Calculations on rhombohedral In3Sc3YN7 (space group No. 160) with PET-OMat-S (machine-learned potential) yield a G_H of 101.7 GPa, a Young's modulus E in the Hill approximation of 255.1 GPa, an elastic modulus C11 of 334.6 GPa, an elastic modulus C12 of 105.3 GPa, an elastic modulus C13 of 86.38 GPa and an elastic modulus C33 of 328.9 GPa.
With r2SCAN, we obtain for a Bi_Sn center (site 3 of 5) in monoclinic Sn5Si9 (space group No. 8) (1 out of 15) an average DOS within approximately ±0.4 eV of the Fermi level of 0.107 states/eV per atom.
Calculations on trigonal Sn2SiGe3 (space group No. 156) with PBE+D3 (remark: doubtful) yield an average DOS within approximately ±0.2 eV of the Fermi level of 0.048 states/eV per atom.
With PBE, we obtain for C substituting for N (site 1 of 3) in GaAl5N6 (space group P31m) (1 in 18) a substitution energy of 4.5 eV.
Calculations on the (110) facet of tetragonal ordered Ta0.5Nb0.5C (space group No. 123) (thickness t = 8.9 Å) with r2SCAN yield a work function of 3.5 eV.
With r2SCAN, we obtain for the (110) surface of rock-salt AgCl (space group Fm-3m) (21.2 Å film) an electron affinity of 4.3 eV. In experiments on AgCl (Fm-3m), the electron affinity is 3 eV.
With PBE+D3, we obtain for a 2D form of monoclinic AlInS3 (space group No. 8) (2-layer) (remark: doubtful) a CBM effective mass of 0.43 m0.
Calculations on Zn substituting for Al in AlVO4 (space group P63mc) (1 in 6) with PBE yield a unit-cell parameter a of 5.712 angstrom, a lattice parameter c of 9.343 angstrom, a ⟨d_NN⟩ (dopant site, 4-fold coordination) of 1.931 angstrom and a change in cell volume per atom of 2.441 %.
Calculations on CuAu-type BiNa with PBE yield a unit-cell parameter a of 3.443 angstrom and a lattice parameter c of 4.903 angstrom. Experimentally, BiNa (P4/mmm) has a = 3.46 Å (tetragonally distorted CsCl (AuCu type), CsCl-like cell, one formula unit).
Calculations on trigonal ordered Cd0.25Zn0.75S (space group No. 156) with HSE06@PBE yield a calculated smallest direct gap of 2.509 eV. When Cd0.25Zn0.75S (alloy, P63mc) is measured, the band gap is 3.2 eV (film, optical absorption).
With PBE, we obtain for the (110) facet of orthorhombic ordered Sn0.5Si0.25Ge0.25 (space group No. 44) (H-passivated thin film, t = 12.4 Å) a z_max − z_min of the non-H nuclei in the slab of 11.74 angstrom and a shortest distance between non-H atoms of 2.440 angstrom.
With PBEsol, we obtain for the (0001) surface of VGaSb (space group P3112) (9.3 Å film) an average nearest-neighbor distance of 2.649 angstrom, a geometric slab thickness excluding atomic radii of 7.589 angstrom and a separation of the closest pair of atoms of 2.547 angstrom.
With PBEsol, we obtain for the (0001) facet of beta-Si3N4 (thickness t = 7.3 Å) a surface formation energy of 2.9 J/m^2. Experiment gives Si3N4 (phase not stated) a mean surface energy of 1.8 J/m² (powder, clean, not oxidised).
Calculations on orthorhombic Zr2LuLaO7 (space group No. 74) with PBE0 yield a calculated band gap of 5.3 eV.
With PBE, we obtain for the (010) surface of IrPd2NiGe2 (space group P21/m) (5.7 Å film) an average DOS within approximately ±0.2 eV of the Fermi level of 0.579 states/eV per atom.
With PBEsol, we obtain for a P_S center in rhombohedral HgCdSTe (space group No. 160) (1 out of 7) (remark: doubtful) a substitution energy of 1.2 eV.